Calculated properties

DFT (r2SCAN) gives orthorhombic AgAu2Ni3Ge2 (space group Amm2, No. 38) a ρ_calc of 11.51 g/cm³, a mean nearest-neighbor separation of 2.477 Å, a lattice parameter along the a axis of 3.560 Å, a unit-cell parameter b of 7.856 Å, a cell length c of 8.496 Å and a ⟨dNN⟩ (Ge site, 12-fold coordination) of 2.769 Å.
rev-vdW-DF2 predicts that trigonal Sc2H2FBr3 (space group P3m1, No. 156) has an electron effective mass of 3.13 m₀.
DFT (LDA) gives TaVGe (space group P-62m) a DOS near EF (about ±0.2 eV) of 1.063 states/eV per atom, an electron spin polarization in an energy window around EF of -16.76 % and a maximum site-projected spin moment of 0.607 μB.
SevenNet-l3i5 (machine-learned potential) gives monoclinic FeHf5 (space group C2/m, No. 12) a bulk modulus B of 111 GPa.
PET-OMAD-S (machine-learned potential) predicts that orthorhombic Si13C (space group Imm2, No. 44) has an average volume per atom of 18 Å³/atom.
When BaBiO3 (C2/m) is measured, the volume is 16.35 Å³/atom (diffraction). HSE12 gives cubic perovskite barium bismuthate an average volume per atom of 16 Å³/atom.
Stillinger-Weber (force field) gives tetragonal ZnHg4SeTe4 (space group I-4m2, No. 119) (remark: without LO-TO splitting) a top zone-centre optical mode of 258 cm⁻¹.
DFT-PBEsol predicts that ZnInPTe (space group R3m) has a Voigt–Reuss–Hill shear modulus of 27.52 GPa, a Young's modulus E in the Hill approximation of 71.39 GPa, an elastic constant C11 of 103.4 GPa, an elastic constant C12 of 40.34 GPa and an elastic constant C13 of 32.88 GPa.
DFT-PBEsol gives monoclinic Pd4ZrHf3Ge4 (space group Pm, No. 6) an average volume per atom of 17 Å³/atom.
DFT (LDA) predicts that orthorhombic PdPt (space group Pmmn, No. 59) has a DOS near EF (about ±0.2 eV) of 1.935 states/eV per atom and a mean Fermi velocity ⟨vF⟩ of 2.734 10⁵ m/s.
DFT-PBEsol gives CaIrO3-type magnesium metagermanate (biaxial ε∥ = +1%, (001) plane) an energy relative to the unstrained structure of 2.204 meV/atom and a mean in-plane normal stress in the tension-positive convention of 4.046 GPa.
HSE06+D3(BJ) predicts that trigonal Pt2TiSSe5 (space group P3m1, No. 156) (remark: doubtful) has a theoretical energy gap of 0.2 eV.
Measurements on CF4 (C2/c) at ambient pressure find a volume of 13.32 Å³/atom (diffraction). r2SCAN+D3(BJ)-ATM predicts that α-carbon tetrafluoride (space group C2/c, No. 15) (pressure: 8 GPa) has an average volume per atom of 9 Å³/atom.
PET-OMat-S (machine-learned potential) predicts that Ni2Co3Ga (space group Cmmm) has an average volume per atom of 11 Å³/atom.
PET-OMat-S (machine-learned potential) predicts that tetragonal thallium indium ditelluride (-3% biaxial strain in (100), no Poisson relaxation) has an energy relative to the unstrained structure of 9.620 meV/atom and a mean in-plane normal stress in the tension-positive convention of -1.622 GPa.
DFT-PBEsol predicts that orthorhombic MgSr5Ba3 (space group Imm2, No. 44) (+1.5% biaxial strain in (010), no Poisson relaxation) has a DOS near EF (about ±0.2 eV) of 1.105 states/eV per atom, an energy relative to the unstrained structure of 1.741 meV/atom and a mean in-plane normal stress in the tension-positive convention of 0.388 GPa.